Simulation summary

When Ca2SrO3 (P-3m1) is calculated with DFT (LDA), the K0 is 120 GPa.
When La2YInN (P4/mmm) is calculated with DFT-PBEsol (remark: doubtful: the cell and its end members may not have kept one structure), the mixing energy relative to La3InN and Y3InN in the Pm-3m structure is 34.24 meV/atom.
When BaGaH5 (F-43m) is calculated with DFT-HSE06, the calculated band gap is 3.61 eV.
When Sc4TiVNi6 (C2/m) (at 15 GPa) is calculated with DFT-HSE06, the DOS within ~0.4 eV of EF is 0.427 states/eV per atom.
We ran WC on Ti2Si (P63/mmc) (remark: doubtful: it includes the strain energy of another functional's geometry) and found that its formation energy from the elements is -0.68 eV/atom.
Experiment gives unstrained YBaCuFeO5 (alloy, P4/mmm) a highest zone-centre phonon of 675 cm⁻¹ (300 K, Raman). When YBaCuFeO5 (P4mm) (+2% strain applied along the [001] axis) is calculated with DFT-PBEsol (remark: not the ground state; without LO-TO splitting), the highest phonon wavenumber at q = 0 (without LO–TO splitting) is 598 cm⁻¹.
We ran DFT-HSE06 on Z-phase TaCrN (P4/nmm) ((100)-plane biaxial strain: +0.5%) and found that its calculated band gap is 0.00 eV.
When Hg2Be3S3Te2 (R3m) is calculated with DFT-r2SCAN, the DOS within ~0.2 eV of EF is 0.043 states/eV per atom.